Compound; Space group; System; Theory; Remark; Result; experimental value
ordered PtSi₀.₂₅Ge₀.₇₅; Pm; under biaxial strain of +3% in the (100) plane; optB88-vdW; -; "density of states within about 0.2 eV of the Fermi level 0.376 states/eV per atom; energy relative to the unstrained cell 14.95 meV/atom; mean in-plane stress, positive in tension 4.311 GPa"; -
PbSi₄C₄Sn; P3m1; -; r2SCAN meta-GGA; -; density of states within about 0.2 eV of the Fermi level 0.157 states/eV per atom; -
Mn₄Sb₂O₉; Pbam; -; r2SCAN meta-GGA; -; net moment 1.07 μB/atom; -
MnV; P6̄m2; -; MACE-MPA-0 (machine-learned potential); doubtful: it relaxed to a cell whose proportions differ from the given one's by over 8%; energy of formation 0.07 eV/atom; -
Ba₂FeSnO₆; Cmmm; -; PET-OMat-S (machine-learned potential); doubtful; bulk modulus 121 GPa; -
MgFe2O4; Cmcm; -; WC; -; net moment 0.00 μB/atom; MgFe2O4 (spinel, Fd-3m): saturation moment per atom 0.157 μB (0 K)
Fe₄RhCo₃; P4/mmm; -; optB86b-vdW; -; net moment 2.16 μB/atom; -
AgNbP2; R-3m; -; DFT (PBEsol); -; energy of formation -0.20 eV/atom; -
Ta₂O₅; Pmmn; under biaxial strain of +0.5% in the (100) plane; DFT (PBEsol); -; "hole mass (harmonic mean over directions) 2.250 m_e; energy relative to the unstrained cell 0.742 meV/atom; mean in-plane stress, positive in tension 1.942 GPa"; -
Zn₂Cd₂O₃S; P4/mmm; -; DFT (PBEsol); doubtful; density of states within about 0.2 eV of the Fermi level 0.110 states/eV per atom; -
InPS4; I-4; -; r2SCAN meta-GGA; -; static permittivity 8.5; -
MnCo₂; P3̄m1; under uniaxial strain of +2% in the [11̄00] direction; DFT (PBEsol); -; "lattice constant a 2.455 Å; lattice constant c 5.939 Å; density 9.384 g/cm³; mean distance to the nearest neighbour 2.404 Å; shortest distance from Co to its first shell of neighbours 2.404 Å; longest distance from Co to its first shell of neighbours 2.478 Å"; -
hcp Ir; -; under biaxial strain of -1.5% in the (112̄0) plane; GFN1-xTB (tight binding); -; volume 15.1 Å³/atom; unstrained Ir (Fm-3m): volume 14.15 Å³/atom (diffraction)
SnWO5; Pmc21; -; DFT (PBEsol); -; mean electron mass 0.55 m_e; -
white tin (Sn); -; -; PET-OMAD-S (machine-learned potential); without LO-TO splitting; top optical phonon 130 cm-1; highest zone-centre phonon 132.5 cm⁻¹ (β-Sn, Γ5 mode, neutron scattering)
LaAl₂N₃; P3̄m1; -; PET-OMat-S (machine-learned potential); -; bulk modulus 160 GPa; -
Zr₄MgGeC₂; P6̄m2; -; PET-MAD-S 1.6 (machine-learned potential); -; lowest optical phonon at the zone centre (negative if imaginary) 64.77 cm⁻¹; -
orthorhombic PdGe; -; -; LDA (VWN)+SOC; -; calculated band gap 0.00 eV; -
CrNbS2O10; P4; +1% uniaxial strain along [100]; DFT (PBEsol); -; "lattice constant c 3.820 Å; density 3.829 g/cm³; mean distance to the nearest neighbour 1.580 Å; shortest distance from Nb to its first shell of neighbours 1.901 Å; longest distance from Nb to its first shell of neighbours 2.041 Å; mean transverse strain -0.020 %"; -
HfZrTi2O8; Pmmm; +1% biaxial strain in the (001) plane; HSEsol; -; calculated smallest direct gap 3.313 eV; -
Zn2SSe; P3m1; +3% biaxial strain in the (0001) plane; SevenNet-l3i5 (machine-learned potential); -; volume 22.9 Å³/atom; -
ordered CdGe₀.₅Si₀.₅O₃; R3; under uniaxial strain of +0.8% in the [0001] direction; HSE06 hybrid DFT; -; calculated band gap 3.74 eV; -
BaSrTi2O6; P4/mmm; +1.6% uniaxial strain along [001]; DFT (PBE); -; volume 12.7 Å³/atom; -
ferroelectric LiTaO3; R3c; -1.2% biaxial strain in the (11-20) plane; DFT (PBEsol); doubtful; hole mass (harmonic mean over directions) 2.411 m_e; -
LaCa; P4/mmm; -; DFT (PBE); -; "density of states within about 0.2 eV of the Fermi level 1.579 states/eV per atom; mean Fermi velocity 3.156 10⁵ m/s"; -
low-cristobalite GaPO₄; -; under uniaxial strain of -0.8% in the [010] direction; DFT-LDA; -; mean electron mass 0.55 m_e; -
ZrW₂N₃; I4/mmm; -; PET-OMat-S (machine-learned potential); without LO-TO splitting; top optical phonon 610 cm-1; -
ordered In₀.₂₅Ga₀.₇₅Se; P3m1; -; PBE+D3(BJ); -; volume 25.6 Å³/atom; -
NiCoPt₂; Cmmm; under biaxial strain of -1% in the (010) plane; MACE-MPA-0 (machine-learned potential); -; "energy relative to the unstrained cell 2.384 meV/atom; mean in-plane stress, positive in tension -2.924 GPa"; -
KI; Fm-3m; -; PET-OMat-S (machine-learned potential); -; volume 46.4 Å³/atom; volume 44.09 Å³/atom (diffraction)
Ta₄CN₃; Pm3̄m; -; SCAN; -; density of states within about 0.2 eV of the Fermi level 0.405 states/eV per atom; -
Na8GaNbO8; C2/m; -; SevenNet-l3i5 (machine-learned potential); -; bulk modulus 41 GPa; -